Q: What does DFT (PBEsol) give for trigonal Cd5HgTe6 [P3m1]?
A: The lowest zone-center optical phonon frequency (negative if imaginary) is 16.54 cm⁻¹.

Q: What does PET-OMat-S (machine-learned potential) give for trigonal TiWCN [P3]?
A: The ΔE_f is -0.6 eV per atom.

Q: What does MACE-MPA-0 (machine-learned potential) give for rhombohedral Li2TaSbO6 [R3]?
A: The cell volume per atom is 11 A^3/atom.

Task: estimate the HSE06 hybrid DFT result for CsRbCl2 [P4/mmm] (+2% biaxial strain in the (001) plane).
Answer: calculated band gap 5.9 eV

Task: estimate the DFT (PBEsol) result for MoGeSi [Pnma] (+1.2% biaxial strain in the (001) plane).
Answer: a 6.274 Å, lattice constant b 3.405 Å, lattice constant c 8.441 Å, mass density 7.245 g/cm³, mean nearest-neighbour distance 2.543 Å and minimum first-shell distance around Ge 2.513 Å

Experimentally, CaAl2Ge2 (P-3m1) has a = 4.176, c = 7.177 Å (293 K, diffraction).
Q: What does DFT (PBEsol) give for trigonal CaAl2Ge2 [P-3m1]?
A: The a is 4.176 Å, the lattice constant c is 7.050 Å, the mass density is 3.732 g/cm³ and the mean nearest-neighbour distance is 2.636 Å.

Q: What does DFT-LDA give for tetragonal CdZrO2Br2 [P4mm]?
A: The calculated minimum direct band gap is 1.195 eV.

As measured, Na2MgC2O6 (R-3) at ambient pressure has a density of 2.729 g/cm³ (288 K). As measured, Na2MgC2O6 (R-3) at ambient pressure has a = 4.946, c = 16.422 Å (diffraction).
Task: estimate the DFT (PBE) result for eitelite Na2MgC2O6 (at 5 GPa).
Answer: a 4.917 Å, lattice constant c 16.01 Å, mass density 2.828 g/cm³, mean nearest-neighbour distance 1.547 Å, minimum first-shell distance around Na 2.296 Å and largest Na–ligand distance in the first coordination shell 2.296 Å